Simulation summary

## Co4S3OCl4 (P3m1), on the lattice of Ir4S3OCl4
HSE06 hybrid DFT results
calculated band gap Eg: 1.83 eV

## tetragonal NaP3 (No. 140)
HSE06 hybrid DFT results
calculated band gap Eg: 0.91 eV

## rhombohedral Al3Ga2N5 (No. 160), -1.2% biaxial strain in the (0001) plane
GW (G₀W₀@r²SCAN) results
calculated band gap Eg: 4.33 eV
expt.: Al0.6Ga0.4N (alloy, wurtzite, P63mc): band gap 4.72 eV (film, 295 K, optical transmission)

## monoclinic BaN3W (No. 12)
HISS results
calculated band gap Eg: 2.49 eV

## trigonal Ca2LaO3 (No. 164)
r2SCAN meta-GGA results
calculated band gap Eg: 0.00 eV

## orthorhombic BrH3Si (No. 36), at 4 GPa
r²SCAN+D3(BJ) results
calculated band gap Eg: 4.68 eV

## tetragonal AsGaO2S (No. 99)
vdW-DF2 results
calculated band gap Eg: 0.61 eV

## orthorhombic Cs2S2Te (No. 36)
N12 results
calculated band gap Eg: 1.24 eV

## hexagonal GeNbNi (No. 186)
DFT (PBEsol) results
calculated band gap Eg: 0.00 eV

## monoclinic In4S5Se (No. 8)
r²SCAN+D3(BJ) results
calculated band gap Eg: 1.23 eV

## rhombohedral FeLa2O6Zn (No. 148)
AM05 results
calculated band gap Eg: 0.00 eV

## tetragonal AuCuNi2 (No. 123)
DFT (PBEsol) results
calculated band gap Eg: 0.00 eV

## tetragonal PbTa2 (No. 139), -2.4% biaxial strain in the (110) plane
HSE06 hybrid DFT results
calculated band gap Eg: 0.00 eV

## CaAuRuSi2 (I-4m2)
r²SCAN-L results
calculated band gap Eg: 0.00 eV

## triclinic Ca2O7V2 (No. 2), -1% biaxial strain in the (001) plane
DFT-LDA results
calculated band gap Eg: 2.82 eV
expt.: unstrained Ca2O7V2 (P-1): band gap 2.67 eV (powder, UV-visible absorption edge)

## Pb3SnS4 (Amm2), +1.6% biaxial strain in the (001) plane, other dimensions held
r2SCAN meta-GGA results
calculated band gap Eg: 1.27 eV

## cubic Al3GaN4 (No. 215), at 5 GPa
HSE06 hybrid DFT results
calculated band gap Eg: 4.68 eV
expt.: Al0.75Ga0.25N (alloy, wurtzite, P63mc): band gap 5.25 eV (film, 300 K, deep-UV photoluminescence)

## monoclinic As2PdPtSr2 (No. 7)
HSE06 hybrid DFT results
calculated band gap Eg: 0.00 eV

## In2S3 (C2/m), +1% biaxial strain in the (001) plane
MGGAC results
calculated band gap Eg: 1.81 eV
expt.: unstrained In2S3 (β, I41/amd): band gap 2.0 eV

## orthorhombic Nb2Si6W (No. 21), on the lattice of V2WSi6
DFT (PBEsol) results
calculated band gap Eg: 0.00 eV

## tetragonal AgMg2Y3 (No. 123), on the lattice of Mg2Sc3Ag
PBEsol+SOC results
calculated band gap Eg: 0.00 eV

## trigonal MgPt2Si2Y (No. 164)
vdW-DF-C09 results
calculated band gap Eg: 0.00 eV

## SeS2 (C2), +0.5% uniaxial strain along [010]
DD-RSH-CAM results
calculated band gap Eg: 2.60 eV

## cuprite (Cu2O), +1.5% uniaxial strain along [111]
HSE12s results
calculated band gap Eg: 2.27 eV
expt.: unstrained Cu2O (Pn-3m): band gap 2.17 eV